DFT results

[MN12-SX] BiCl4Te2 [P-1]: calculated smallest valence-to-conduction band gap at the same k-point = 1.812 eV
[r²SCAN+D3(BJ)] tellurium [Pnnm]: calculated smallest valence-to-conduction band gap at the same k-point = 0.757 eV; vs experimental value: Te (P3121): band gap = 0.33 eV (298 K)
[HSE03] Hf2ZrSe4Te2 [P-3m1], +1.5% biaxial strain in the (0001) plane (remark: doubtful: the smearing may have much effect on the result): calculated smallest valence-to-conduction band gap at the same k-point = 0.682 eV
[HSE06 hybrid DFT] Bi2GeTe4 [R-3m], +1% biaxial strain in the (10-10) plane: calculated smallest valence-to-conduction band gap at the same k-point = 1.124 eV, hole eff. mass (directional harmonic avg.) = 0.236 m_e; vs experimental value: unstrained Bi2GeTe4 (R-3m): band gap = 0.2 eV (0 K)
[EV93] GaLiSTe [Cc]: calculated smallest valence-to-conduction band gap at the same k-point = 2.561 eV
[evGW@r²SCAN] Ba2BiLi2Sb [Imma], -1% biaxial strain in the (001) plane: calculated smallest valence-to-conduction band gap at the same k-point = 0.756 eV
[HSE06 hybrid DFT] lithium orthovanadate [P2/c]: calculated smallest valence-to-conduction band gap at the same k-point = 3.854 eV; vs experimental value: Li3VO4 (Pmn21): optical gap = 3.87 eV (single crystal, UV-visible transmission edge)
[TM] brookite titanium dioxide [Pbca], +0.75% uniaxial strain along [100]: calculated smallest valence-to-conduction band gap at the same k-point = 2.391 eV; vs experimental value: unstrained TiO2 (brookite, Pbca): band gap = 3.2 eV